| crystal | space group | system | method | remark | result | lab value |
|---|---|---|---|---|---|---|
| MoIrCo5Al | Amm2, #38 | - | PBEsol | - | density of electronic states g(E) within roughly 0.2 eV on either side of the Fermi level 1.187 states/eV per atom | - |
| Ir4Fe | R-3m | - | r²SCAN | doubtful: two programs disagree under PBEsol | density of electronic states g(E) within roughly 0.2 eV on either side of the Fermi level 0.911 states/eV per atom; largest local magnetic moment (spin contribution) 3.035 Bohr magnetons | - |
| Ge3SnC4 | Pm, #6 | - | WC | doubtful: it includes the strain energy of another functional's geometry | enthalpy of formation 0.87 eV per atom | - |
| CeIrGe3 | I4mm, #107 | - | PBEsol+SOC | - | density of electronic states g(E) within roughly 0.2 eV on either side of the Fermi level 1.694 states/eV per atom; largest local magnetic moment (spin contribution) 0.386 Bohr magnetons; maximum absolute local orbital moment 0.465 Bohr magnetons | ordered moment 0.62 μB (for Ce, 1.5 K, powder neutron diffraction) |
| Mg4Zn3CdSe8 | C2 | - | HSE06 | - | calculated energy gap 2.85 eV | - |
| Nb2W4C3N3 | P3m1, #156 | - | HSE06 | - | calculated energy gap 0.00 eV | - |
| Cs2NbVS4 | P-6m2, #187 | - | r²SCAN | - | volume per atom 22.0 Å3/atom | - |
| MnF6 | R-3, #148 | - | HSE06+D3(BJ) | - | net magnetization 0.14 Bohr magnetons per atom | - |
| Sn2PbSi5 | Cmm2, #35 | - | r²SCAN | - | volume per atom 25.6 Å3/atom | - |
| Cd2SSe | R-3m, #166 | - | PBEsol+D3 | - | volume per atom 20.8 Å3/atom | - |
| CuGe2As3 | Cc, #9 | - | PBEsol | - | enthalpy of formation -0.01 eV per atom | - |
| In3AlP3As | Pmm2 | - | PET-MAD-S 1.6 (machine-learned potential) | - | Voigt–Reuss–Hill shear modulus 32.33 GPa; Young's modulus E in the Hill approximation 83.33 GPa; Poisson's ratio from the Hill-averaged bulk and shear moduli 0.289; theoretical Vickers hardness (H_v, empirical model) 4.882 GPa; v_L (polycrystal) 4.927 km s⁻¹; polycrystalline transverse sound velocity 2.685 km s⁻¹ | - |
| AuS2Cl | C222_1, #20 | uniaxial strain ε = +1% along [100] | HSE06+D3 | - | mean ε_trans -0.366 % | - |
| KInSe2 | I-42d, #122 | - | MS2 | - | electron band mass 0.30 mₑ | - |
| FeCoSi | Pnma | +2.4% biaxial strain in the (010) plane | MACE-MPA-0 (machine-learned potential) | - | volume per atom 11.3 Å3/atom | - |
| La2AsBr2 | P-3m1, #164 | in the La2PBr2 lattice | rev-vdW-DF2 | - | calculated energy gap 0.00 eV | - |
| C10H6O2 | P-1, #2 | - | rVV10 | - | volume per atom 9.8 Å3/atom | - |
| RuCoCuAl | P4mm, #99 | - | PBEsol | - | density of electronic states g(E) within roughly 0.2 eV on either side of the Fermi level 1.169 states/eV per atom; mean Fermi velocity ⟨v_F⟩ 2.595 10⁵ m/s; spin polarisation near the Fermi level -38.50 %; Voigt–Reuss–Hill shear modulus 83.59 GPa; Young's modulus E in the Hill approximation 220.6 GPa; elastic stiffness constant C11 238.6 GPa | - |
| Zr2Te | P6_3/mmc, #194 | - | HSE03 | - | density of electronic states g(E) within roughly 0.2 eV on either side of the Fermi level 0.372 states/eV per atom | - |
| Hg4Zn2S3Te3 | P3m1, #156 | at a pressure of 4.5 GPa | r²SCAN | - | volume per atom 26.3 Å3/atom | - |
| Ag3AuO6 | P1, #1 | - | PBEsol | - | harmonic mean of the directional hole effective masses 2.586 mₑ | - |
| NbMoSe4 | P-3m1 | - | LDA | doubtful: it includes the strain energy of another functional's geometry | enthalpy of formation -0.77 eV per atom | - |
| ZrTa3 | Fm-3m, #225 | - | PBEsol | - | density of electronic states g(E) within roughly 0.2 eV on either side of the Fermi level 1.552 states/eV per atom; mean Fermi velocity ⟨v_F⟩ 4.749 10⁵ m/s | - |
| LaRu12B6 | R-3m | - | PBEsol | without LO-TO splitting | highest-frequency Γ mode without LO–TO splitting 624 cm-1 | - |